Simulation summary

At the r2SCAN level, Ga2Ge2Se (I4_1/amd, tetragonal) shows a magnetic moment of 0.00 Bohr magnetons per atom.
According to r²SCAN+rVV10, Ba2CuTcO5 (Pmmm, orthorhombic) has a maximum local magnetic moment of 1.47 μB, a saturation magnetisation μ_0M_s of 0.00 T, an absolute DOS spin polarization at EF of 0.0 % and an energy by which FM order is favored over the best competing order of -268 meV per magnetic atom.
At the r²SCAN+rVV10 level, Sr3In2As4 (Pnnm) shows a magnetic moment of 0.00 Bohr magnetons per atom.
According to r²SCAN+U+rVV10, Sr2FeO3I (I4mm, tetragonal) has a ΔEf of -2.39 eV per atom.
At the r²SCAN+D4 level, As4TeSeS3 (P2_1, monoclinic) shows a density of 3.98 g/cm³.
According to r2SCAN, BaCoMnOS2 (P21/m) has a ΔEf of -1.64 eV per atom.
At the r²SCAN+rVV10 level, Mn(NH3)2S (Imm2, orthorhombic) shows a ΔEf of -0.51 eV per atom.
According to r2SCAN, GdYb4O4 (I4/m, tetragonal) has a mean atomic volume of 15.7 Å³ per atom.
According to r2SCAN, Li3AlSiO5 (Pna21) (no spin) has a mean atomic volume of 10.3 Å³ per atom. When Li3AlSiO5 (Pna21) is measured, the volume is 9.91 Å³/atom (296 K, diffraction).
At the HSE06 level, Ca2ZrGeN4 (I-4) shows a calculated bandgap energy of 3.89 eV.
According to r²SCAN+U, Mg2FeMoO6 (P1, triclinic) has a maximum local magnetic moment of 3.34 μB, a saturation magnetisation μ_0M_s of 0.00 T and an energy by which FM order is favored over the best competing order of -4.4 meV per magnetic atom.
At the r2SCAN level, ZrMnSi2 (Immm) shows a calculated bandgap energy of 0.00 eV.